Simulation summary

formula & space group & system & method & result & experiment \\
\hline
Cu$_{2}$InGa$_{4}$ & C2/m & ε$_{biax}$ = +1.5% in the (100) plane & vdW-DF-cx & near-Fermi-level density of states (DOS, window half-width ≈ 0.2 eV) 0.326 states/eV per atom & - \\
MnPd2Sn & Fm-3m & - & v2-sregTM & near-Fermi-level density of states (DOS, window half-width ≈ 0.2 eV) 0.422 states/eV per atom; mean Fermi velocity ⟨v$_{F}$⟩ 7.079 10⁵ m/s; spin polarisation near the Fermi level -14.23 %; largest on-site spin moment 3.914 μB & ordered moment 4.23 μB (for Mn, magnetic and neutron diffraction study) \\